α-LiAlO2 in R-3m, -1.5% axial strain in the [0001] direction; rigid-ion Morse (force field); cell volume per atom 7.9 Å^3/atom [experiment: unstrained LiAlO2 (P41212): volume = 10.52 Å³/atom (diffraction)]
rock-salt SrTe in Fm-3m, -1.2% equibiaxial strain in (110); DFT (LDA); cell volume per atom 34.5 Å^3/atom
CdPbS2 in P-4m2; PET-MAD-S 1.6 (machine-learned potential); cell volume per atom 30.1 Å^3/atom
TiSi3C4 in P3m1; PET-OMAD-S (machine-learned potential); cell volume per atom 11.0 Å^3/atom
HfSiC2 in P-4m2, -1% equibiaxial strain in (001); DFT (PBE); cell volume per atom 13.2 Å^3/atom
rock-salt LiCl in Fm-3m, -1.5% equibiaxial strain in (110); DFT (r2SCAN); cell volume per atom 16.1 Å^3/atom [experiment: unstrained LiCl (Fm-3m): volume = 17.00 Å³/atom (diffraction)]
zinc-blende SiC, pressure: 2 GPa; MEAM (force field); cell volume per atom 10.3 Å^3/atom [experiment: SiC (F-43m) at ambient pressure: volume = 10.35 Å³/atom (diffraction)]
beta-brass (ZnCu) in Pm-3m; DFT (r2SCAN); cell volume per atom 12.4 Å^3/atom [experiment: volume = 12.77 Å³/atom (diffraction)]
zinc-blende AlP, -2% axial strain in the [001] direction; GFN1-xTB (tight binding); cell volume per atom 21.4 Å^3/atom
hcp Hf; MS2; cell volume per atom 21.7 Å^3/atom [experiment: volume = 22.38 Å³/atom (diffraction)]
Ta2AgAl5 in P4/mmm; EAM (force field); cell volume per atom 16.9 Å^3/atom
rock-salt MgSe in Fm-3m; DFT (PBEsol); cell volume per atom 20.2 Å^3/atom